Simulation summary

According to r2SCAN linear response, rock-salt MnTe [Fm-3m] has a magnon bandwidth from linear-response theory of 15 meV, a paramagnetic Curie temperature θ$_p$ from linear-response theory of -293 K and a spin-wave velocity v$_{sw}$ from linear-response theory of 9.6 km/s. In the lab, MnTe (phase not stated) shows a Curie-Weiss temperature of -690 K (hexagonal layer magnetic ion lattice). At the r2SCAN linear response level, monoclinic VMgBrCl$_3$ [#10] shows a magnon bandwidth from linear-response theory of 103 meV, a paramagnetic Curie temperature θ$_p$ from linear-response theory of -395 K and a spin-wave velocity v$_{sw}$ from linear-response theory of 38.8 km/s. According to r2SCAN linear response, KMnFeF6 [Pmmm] has a magnon bandwidth from linear-response theory of 75 meV, a paramagnetic Curie temperature θ$_p$ from linear-response theory of -557 K and a spin-wave velocity v$_{sw}$ from linear-response theory of 24.7 km/s. At the r2SCAN linear response level, cubic thallium palladium fluoride (TlPdF$_3$) [#221] shows a magnon bandwidth from linear-response theory of 356 meV, a paramagnetic Curie temperature θ$_p$ from linear-response theory of -985 K and a spin-wave velocity v$_{sw}$ from linear-response theory of 134.8 km/s. According to r2SCAN linear response, monoclinic VCaHO$_2$ [#15] has a magnon bandwidth from linear-response theory of 209 meV. At the r2SCAN linear response level, hexagonal NiSe [P63/mmc] shows a magnon bandwidth from linear-response theory of 339 meV, a paramagnetic Curie temperature θ$_p$ from linear-response theory of -571 K and a spin-wave velocity v$_{sw}$ from linear-response theory of 112.7 km/s. At the r2SCAN linear response level, BaFe2As2 [I4/mmm] shows a magnon bandwidth from linear-response theory of 302 meV, a paramagnetic Curie temperature θ$_p$ from linear-response theory of -938 K and a spin-wave velocity v$_{sw}$ from linear-response theory of 91.9 km/s. When it is measured, the highest magnon energy is 200 meV (roughly, in the low-temperature orthorhombic phase, at 7 K, by inelastic neutron scattering, on coaligned single crystals). At the r2SCAN linear response level, trigonal indium vanadium telluride (In$_2$VTe$_4$) [#164] shows a magnon bandwidth from linear-response theory of 45 meV and a paramagnetic Curie temperature θ$_p$ from linear-response theory of 162 K. According to r2SCAN linear response, LiNiS2 [I-42d] has a magnon bandwidth from linear-response theory of 231 meV, a paramagnetic Curie temperature θ$_p$ from linear-response theory of -742 K and a spin-wave velocity v$_{sw}$ from linear-response theory of 94.8 km/s. At the r2SCAN linear response level, cubic sodium osmium oxide (NaOsO$_3$) [#221] shows a magnon bandwidth from linear-response theory of 295 meV, a paramagnetic Curie temperature θ$_p$ from linear-response theory of -771 K and a spin-wave velocity v$_{sw}$ from linear-response theory of 88.1 km/s. According to r2SCAN linear response, CsMoF4 [P4/mmm] has a magnon bandwidth from linear-response theory of 64 meV, a paramagnetic Curie temperature θ$_p$ from linear-response theory of -344 K and a spin-wave velocity v$_{sw}$ from linear-response theory of 28.3 km/s. At the r2SCAN linear response level, monoclinic cesium iron tin sulfide (CsFeSnS$_4$) [#8] shows a magnon bandwidth from linear-response theory of 120 meV, a paramagnetic Curie temperature θ$_p$ from linear-response theory of -1014 K and a spin-wave velocity v$_{sw}$ from linear-response theory of 66.8 km/s.